compound  space group  system  measured  theory  calculated band gap [eV]
In3PAs2  No. 44  -  In3PAs2 (alloy, F-43m): band gap 0.7 eV (0 K, transmission edge and photoluminescence)  DFT (r2SCAN)  0.41
monoclinic HfO2  P21/c  -  band gap 5.8 eV (monoclinic)  DFT-LDA  3.85
GaScO3  No. 8  -  -  DFT (PBEsol)  2.86
ZrSnO3  No. 221  relaxed from Pmmm  -  r2SCANh  2.70
lanthanum scandium oxide  No. 156  -  LaScO3 (Pnma): band gap 6.0 eV (onset of optical conductivity)  GW (G₀W₀@PBE)  5.21
V2Sn3O8  -  ultrathin sheet, in-plane ε_xx = ε_yy = +2.4%  -  r2SCAN+rVV10  2.37
AlTi4Si3  No. 6  -  -  DFT (PBE)  0.00
SnTiBa2O6  No. 123  uniaxially strained by +3% along [100]  -  hybrid DFT (HSE06)  3.66
AlV3C2  No. 194  in the Mo3AlC2 lattice  -  DFT-LDA  0.00
GaLuPAs  No. 25  -  -  PBE+D3(BJ)  0.23
TiSiC2  No. 186  -  -  DFT (PBE)  1.20
magnesium germanium nitride  No. 156  -  MgGeN2 (Pna21): band gap 4.28 eV (film, optical transmittance)  GW (G₀W₀@PBE)  0.70